Computed values

Nb<sub>10</sub>C<sub>7</sub> (010) (C2/m), 15.5 Å film / GAM / near-Fermi-level density of states (DOS, window half-width ≈ 0.2 eV): 0.586 states/eV per atom
MgSc<sub>4</sub>Ag<sub>5</sub> (P4/mmm), neutral vacant Ag site (VAg) (site 2 of 3), 40-atom cell / r2SCAN / average outward breathing displacement of the defect's nearest neighbours: -0.043 Å / largest host-atom relaxation distance: 0.072 Å
Co<sub>2</sub>Ag<sub>2</sub>Cu<sub>3</sub> (C2/m) / EAM (force field) (remark: doubtful: it relaxed to a cell whose proportions differ from the given one's by over 8%) / bulk elastic modulus: 124 GPa
Ba<sub>6</sub>PtS<sub>5</sub> (010) (C2/m), 20.1 Å film / r2SCAN / ionization potential: 4.07 eV
YAu<sub>3</sub>Ga<sub>2</sub> (100) (C2/m), 15.2 Å film / HSE06 / calculated bandgap energy: 0.00 eV
zinc-blende lithium chloride / MACE-MPA-0 (machine-learned potential) / V/N: 21.5 Å³ per atom [experiment: LiCl (Fm-3m): volume 17.00 Å³/atom (diffraction)]
Cr<sub>2</sub>WMoN<sub>4</sub> (P3m1) / PBEsol+DMFT / largest long-lived d-shell local moment in the paramagnetic state: 0.978 μB / maximum equal-time d-shell moment: 2.100 μB
Sb2WO6 (C2/m) / HSE06 / calculated bandgap energy: 2.30 eV [experiment: Sb2WO6 (P-1): band gap 2.42 eV (nanostructure, UV-vis absorption edge of a suspension)]